A (11-20)-oriented surface of BGaNP (space group R3m) (film thickness 9.6 Å) was studied in DFT-r2SCAN, where its ionisation energy equals 5.3 eV.
In experiments on CuS (Cmcm), the volume is 16.71 Å³/atom (8 K, diffraction). Within DFT-PBE, orthorhombic CuS is found to have a cell volume per atom of 17 Å³ per atom.
Within DFT-PBE, GaAlSeS2 (space group Cm) (remark: doubtful: it includes the strain energy of another functional's geometry) is found to have a mixing energy relative to GaAlS3 and GaAlSe3 in the Cm structure of 4.547 meV atom⁻¹.
A (100)-oriented surface of GeSi5W3 (space group Fmm2) (film thickness 6.8 Å) was studied in DFT-PBEsol, where its mean nearest-neighbour distance equals 2.532 Å, its geometric slab thickness excluding atomic radii equals 5.034 Å and its minimum interatomic distance equals 2.486 Å.
Within DFT-r2SCAN, a (11-20)-oriented surface of C2GePb3 (space group P3m1) (film thickness 6.0 Å) (remark: doubtful: it includes the strain energy of another functional's geometry) is found to have a surface energy per unit area of -0.2 J m-2.
Within DFT-PBEsol, a (010)-oriented surface of AlGa2Sb3 (space group Imm2) (film thickness 13.0 Å) is found to have an ionisation energy of 4.6 eV.
When N4Si3 (phase not stated) is measured, the mean surface energy is 1.8 J/m² (clean powder surface). Within PET-MAD-S 1.6 (machine-learned potential), a (0001)-oriented surface of beta-N4Si3 (film thickness 4.4 Å) is found to have a surface energy per unit area of 3.1 J m-2.
Within DFT-r2SCAN, ScAl3N4 (space group Pm-3m) is found to have a lattice constant a of 4.188 Å.
P_O in ceria (CeO2) (1 of 16 replaced) was studied in DFT-PBEsol, where its total spin magnetic moment of the cell equals 1 μB and its largest local magnetic moment (spin contribution) equals 0.247 μB.
CoTe4V (space group P-6m2) was studied in DFT (LDA), where its average DOS within approximately ±0.4 eV of the Fermi level equals 0.759 states/eV per atom, its electron spin polarization in an energy window around EF equals -11.85 % and its largest local magnetic moment (spin contribution) equals 0.820 μB.
A 2D slab of ordered Mo0.75W0.25Te2 was studied in MACE-MPA-0 (machine-learned potential), where its formation energy from the elements equals -0.2 eV/atom.
Within PW91, V_Sc⁰ (site 1 of 2) in ordered Sc0.75Al0.25N (space group R-3m) (32-atom supercell, referenced to the pure elements) (remark: doubtful: it includes the strain energy of another functional's geometry) is found to have an energy of formation of 9.3 eV.
Within r2SCAN+D3(BJ), N_O in portlandite (CaH2O2) (1 of 12 replaced) is found to have a lattice constant a of 3.578 Å, a cell length c of 4.787 Å, an average nearest-neighbor distance at the doped site of 1.024 Å and a change in cell volume per atom of 1.205 %.
Within r2SCAN+rVV10, the (11-20) surface of In2AlSb2As (space group P3m1) (6.6 Å film) (remark: doubtful: it includes the strain energy of another functional's geometry) is found to have a surface energy per unit area of 0.6 J m-2.
Within DFT-PBE, BaO6SnSrZr (space group F-43m) is found to have a Hill shear modulus of 89.38 GPa, a VRH Young's modulus of 221.9 GPa, a polycrystalline Poisson's ratio ν (Hill average) of 0.241, a polycrystalline longitudinal sound velocity of 6.604 km s⁻¹, a polycrystalline shear wave velocity of 3.857 km s⁻¹ and a Debye temperature from elastic constants of 520.2 K.
Within PBE+D3(BJ), a neutral Se vacancy (site 2 of 2) in InGa3Te2Se2 (space group P3m1) (32-atom cell, from the pure elements) (remark: doubtful: the cell, or its vacuum, may be too small for this result) is found to have an energy of formation of 2.6 eV.